Task: estimate the HSE06@PBE result for Ge₂SiN₄ in #9 (biaxial ε_∥ = +1.2%, (001) plane).
Answer: calculated energy band gap 3.83 eV

Task: estimate the HSE06 result for In₄P₂AsSb in #160.
Answer: calculated energy band gap 0.00 eV

Task: estimate the HSE06@PBE result for Sn₂GeSiO₈ in #47 (uniaxial strain ∥ [100]: +1.6%, transverse dimensions constant).
Answer: calculated energy band gap 2.46 eV

Task: estimate the r2SCAN result for Pb₂KTlI₆ in #123.
Answer: calculated energy band gap 1.68 eV

Task: estimate the GW (G0W0 from PBE) result for Al₃SbAs₂ in #156.
Answer: calculated energy band gap 1.17 eV

Task: estimate the HSEsol result for Cs2NaYCl6 in P4/mmm (P4/mmm order with 33% unlike pairs).
Answer: calculated energy band gap 3.79 eV

Task: estimate the PBEsol result for Pb₄STe₃ in #6.
Answer: calculated energy band gap 0.42 eV

Q: What does GLLB-SC give for MoWSe₄ in #187 (+1.5% biaxial strain parallel to (0001), zero out-of-plane strain)?
A: The calculated energy band gap is 1.24 eV.
In experiments on Mo0.5W0.5Se2 (monolayer, P63/mmc), the optical gap is 1.57 eV (monolayer, 300 K, photoluminescence).

Q: What does r2SCANh give for MnNaO₂ in #2?
A: The calculated energy band gap is 3.40 eV.

Q: What does LDA give for a sheet of MoW₂S₅Se?
A: The calculated energy band gap is 1.76 eV.

Q: What does AM05 give for Al₂CuAg in #164?
A: The calculated energy band gap is 0.00 eV.

Q: What does GW (G0W0 from PBE) give for rhombohedral GaLaO₃ in #167?
A: The calculated energy band gap is 4.87 eV.
Experimentally, GaLaO3 (Pnma) has a band gap of 4.4 eV.

Task: estimate the PBE result for Ti2TaC2N in I4mm.
Answer: calculated energy band gap 0.00 eV

Task: estimate the LDA result for ZnSiN₂ in #160 (pressure: 15 GPa).
Answer: calculated energy band gap 0.93 eV

Q: What does LDA give for NaBiTi2O6 in P4mm (at 4 GPa)?
A: The calculated energy band gap is 2.19 eV.
Measurements on Na0.5Bi0.5TiO3 (alloy, R3c) at ambient pressure find an optical gap of 3.03 eV (ceramic, direct-gap Tauc plot, UV-visible Tauc plot).

Q: What does LDA give for HgCl in I4/mmm?
A: The calculated energy band gap is 1.98 eV.
In experiments on HgCl (I4/mmm), the band gap is 3.5 eV.

Task: estimate the AM05 result for PbSiGe₂ in #115.
Answer: calculated energy band gap 0.00 eV

Q: What does HSE06@PBE give for Hf5S2Se8 in P-3m1 (+1.5% biaxial strain in the (0001) plane)?
A: The calculated energy band gap is 1.22 eV.
As measured, unstrained HfS0.4Se1.6 (alloy, CdI2-type layered hexagonal, P-3m1) has a band gap of 1.35 eV (300 K, optical absorption).

Task: estimate the PBE result for Zn₃CuO₄ in #8.
Answer: calculated energy band gap 0.00 eV

Task: estimate the HSE03 result for Zr₄O₇Se in #25.
Answer: calculated energy band gap 1.84 eV

Task: estimate the HSE06@PBE result for a sheet of ZrSSe (biaxially strained in plane by +1.6%).
Answer: calculated energy band gap 1.75 eV

Task: estimate the GW (G0W0 from PBE) result for h-BN in P63/mmc (-0.5% biaxial strain in the (0001) plane).
Answer: calculated energy band gap 4.94 eV
Measurements on unstrained BN (hexagonal, P63/mmc) find a band gap of 5.9 eV (direct).

Task: estimate the HSE06@PBE result for GaAl3N4 in P3m1 (+1.6% uniaxial strain along [0001]).
Answer: calculated energy band gap 4.53 eV
In experiments on Al0.75Ga0.25N (alloy, wurtzite, P63mc), the band gap is 5.25 eV (film, 300 K, deep-UV photoluminescence).

Task: estimate the HSE06@PBE result for wurtzite ZnS in P63mc (-2% biaxial strain in the (0001) plane).
Answer: calculated energy band gap 3.24 eV
In experiments on unstrained ZnS (2H, P63mc), the band gap is 3.91 eV (2 K, gap at Gamma).

Q: What does mBJ give for TiZr₂HfO₈ in #121 (uniaxially strained by +3% along [100])?
A: The calculated energy band gap is 4.29 eV.

Q: What does B3LYP give for Ga₂In₂PAs₃ in #160?
A: The calculated energy band gap is 0.84 eV.

Task: estimate the PBEsol result for Zn₂HgCdS₄ in #156.
Answer: calculated energy band gap 0.60 eV

Task: estimate the PBEsol result for Mn₂Cd₃Te₅ in #166 (FM state).
Answer: calculated energy band gap 0.00 eV

Task: estimate the mBJ result for NaGeI₃ in #160.
Answer: calculated energy band gap 1.39 eV

Task: estimate the LDA result for Zr₃BaO₆ in #155 (pressure: 5 GPa).
Answer: calculated energy band gap 0.00 eV

Q: What does PBE0@PBE give for Pb2GaNbO6 in P4/mmm (on the lattice of Pb2InNbO6)?
A: The calculated energy band gap is 3.74 eV.

Task: estimate the HSE06@PBE result for InGa2Al3N6 in P3m1 (-2.4% biaxial strain in the (11-20) plane, other dimensions held).
Answer: calculated energy band gap 2.37 eV